Comparing methods with experiment: volume

Sr3ZnPtO6 (R-3c): calculated: MACE-MPA-0 (machine-learned potential) 14.14 Å³/atom; r2SCAN 13.6 Å³/atom; PBE 14.06 Å³/atom; HSE06+D3 13.09 Å³/atom | expt.: 13.65 Å³/atom (293 K, diffraction)
C6H12CoN8O8 (P-1): calculated: r2SCAN+rVV10 9.89 Å³/atom | expt.: 10.49 Å³/atom (123 K, diffraction)
Yb2FeS4 (Fd-3m): calculated: r2SCAN 22.74 Å³/atom | expt.: 22.73 Å³/atom (diffraction)
Re3B (Cmcm): calculated: PBE0 12.19 Å³/atom; PBE 12.52 Å³/atom; LDA 12.03 Å³/atom; HSE06 12.18 Å³/atom; PBEsol 12.21 Å³/atom | expt.: 12.21 Å³/atom (diffraction)
Ba2Eu2ZnPtO8 (Pnma): calculated: r2SCAN 14.35 Å³/atom | expt.: 14.32 Å³/atom (diffraction)
BiAlTeCl4 (I-4): calculated: r2SCAN 31.86 Å³/atom; r2SCAN+rVV10 30.51 Å³/atom | expt.: 30.81 Å³/atom (diffraction)
paraelectric LiNbO3: calculated: PBE 10.86 Å³/atom; PBEsol 10.58 Å³/atom; PET-OMAD-S (machine-learned potential) 10.59 Å³/atom; HSE06 10.51 Å³/atom; r2SCAN 10.62 Å³/atom | expt.: 10.29 Å³/atom (diffraction)
NaAu4Ga2 (P21/c): calculated: r2SCAN+rVV10 17.99 Å³/atom; r2SCAN 18.31 Å³/atom | expt.: 18.04 Å³/atom (293 K, diffraction)
C12H16Cl4N2O6Pd (P-1): calculated: r2SCAN+rVV10 10.73 Å³/atom | expt.: 11.31 Å³/atom (173 K, diffraction)
langbeinite-type K2Mn2(SO4)3: calculated: r2SCAN+U+rVV10 13.4 Å³/atom; r2SCAN+U 13.74 Å³/atom | expt.: 13.59 Å³/atom (diffraction)
RbK2TbV2O8 (P-3m1): calculated: r2SCAN 16.75 Å³/atom; r2SCAN+rVV10 16.41 Å³/atom | expt.: 17.04 Å³/atom (diffraction)
TlZrF5 (P21/c): calculated: r2SCAN+rVV10 14.59 Å³/atom; r2SCAN 14.99 Å³/atom | expt.: 15.10 Å³/atom (diffraction)
24R-SiC (R3m): calculated: PBEsol 10.35 Å³/atom; PET-MAD-S 1.6+D3(BJ) (machine-learned potential) 10.24 Å³/atom; LDA 10.22 Å³/atom; PBE 10.49 Å³/atom; r2SCAN+rVV10 10.3 Å³/atom | expt.: 10.37 Å³/atom (24-layer polytype, diffraction)
CsBO2 (R-3c): calculated: r2SCAN+rVV10 18.21 Å³/atom; r2SCAN 18.89 Å³/atom | expt.: 18.71 Å³/atom (diffraction)
NaSn (I41/acd): calculated: r2SCAN 29.68 Å³/atom | expt.: 29.85 Å³/atom (295 K, diffraction)
EuCo2Ga3 (Cmcm): calculated: r2SCAN 16.69 Å³/atom; PBE 16.72 Å³/atom; PBE+U 17.09 Å³/atom | expt.: 16.84 Å³/atom (diffraction)